Crystal & Space group & System & Method & Remark & Result & observed \\
\hline
ordered Sr₀.₂₅Ca₀.₇₅F₂ & Pm3̄m & [111] axis strained uniaxially by +3% & HSE06@PBE & - & calculated bandgap energy 9.24 eV & - \\
HfSiO4 & Cmmm & +4.5% shear strain between [010] and [100] & WC & - & directionally averaged hole effective mass (harmonic mean) 1.852 mₑ; energy relative to the unstrained structure 4.596 meV/atom; shear stress τ 3.137 GPa & - \\
MnFe₃ & P4/mmm & - & r2SCAN & doubtful: the cell isn't fully relaxed & DOS near E_F (about ±0.2 eV) 1.168 states/eV per atom; average v_F 2.917 10⁵ m/s; spin polarization near the Fermi level -27.50 %; max. atomic spin moment m_s 2.960 Bohr magnetons; total energy with respect to the C2/m structure -500.7 meV/atom & - \\
moly disulfide & - & isolated sheet, uniaxial strain of +0.8% in the sheet plane, transverse to the shortest primitive vector & PBE & without LO-TO splitting & top zone-centre optical mode 458 cm^-1 & - \\
pyrite-type osmium ditelluride & - & - & LAK & - & V/N 23.1 Å³/atom & volume = 21.81 Å³/atom (diffraction) \\
ordered Hf₀.₅Zr₀.₅C & P4/mmm & with the lattice vectors of HfTiC₂ & r2SCAN & - & DOS near E_F (about ±0.2 eV) 0.118 states/eV per atom; modulus of rigidity (Hill average) 231.8 GPa; polycrystalline Young's modulus (Hill) 574.5 GPa; elastic stiffness constant C11 656.6 GPa; elastic stiffness constant C12 274.6 GPa; elastic stiffness constant C13 163.4 GPa & - \\
osmium tetraoxide & C2/c & - & r²SCAN+rVV10 & doubtful & directionally averaged hole effective mass (harmonic mean) 4.294 mₑ & - \\
ordered In₀.₅Sc₀.₅B₂N₃ & P3m1 & - & MACE-MPA-0 (machine-learned potential) & - & wavenumber of the lowest-lying optical phonon at the Brillouin zone centre (negative if imaginary) 40.61 cm^-1 & - \\
ordered InP₀.₇₅Sb₀.₂₅ & Amm2 & - & r2SCAN & - & a-axis lattice constant 4.286 Å; unit-cell parameter b 8.595 Å; c-axis length 12.15 Å; density 4.999 g/cm³; average nearest-neighbor distance ⟨d_NN⟩ 2.593 Å & - \\
nickel monoantimonide & P6₃/mmc & B4-type starting model & r2SCAN & - & V/N 20.8 Å³/atom & - \\
Te₂MoO₉ & Cmmm & - & HSE06@PBE & - & calculated bandgap energy 1.87 eV & - \\
CrMn₂GaN & P4/mmm & ε_biax = -3% in the (001) plane & r2SCAN & - & magnetic moment 0.73 μ_B/atom & - \\
HfZrS₃O & Imma & Imm2-ordered, unlike-pair fraction 36% & r2SCAN & doubtful: it includes the strain energy of another functional's geometry & energy relative to the Amm2 ordering 28.26 meV/atom & - \\
W₂Mg₃ & Fmmm & - & PET-OMAD-S (machine-learned potential) & - & modulus of rigidity (Hill average) 54.06 GPa; polycrystalline Young's modulus (Hill) 139.5 GPa; Hill-averaged Poisson ratio 0.290; v_L (polycrystal) 4.646 km s⁻¹; polycrystalline transverse sound velocity 2.526 km s⁻¹; Debye temperature from elastic wave velocities 324.6 K & - \\
ReRu & P3m1 & -1.5% biaxial strain in the (0001) plane & PET-OMat-S (machine-learned potential) & - & V/N 14.1 Å³/atom & - \\
MoRuN₂ & Cmc2₁ & ε_biax = -1% in the (001) plane & PBE & - & longest Mo–X distance (X = first-shell neighbor) 2.283 Å; strain along the (001) plane normal 0.841 % & - \\